M'-YTaO4 [P2/c], -1% biaxial strain in the (100) plane by HSE06@PBE -> theoretical VBM–CBM gap 5.91 eV [observed: unstrained YTaO4 (P2/c): band gap 5.1 eV (powder, absorption edge and luminescence excitation)]
Sr3ZrTi2O9 [P-3m1], +3% uniaxial strain along [0001] by SevenNet-0 (machine-learned potential) -> atomic volume 13.2 Å3/atom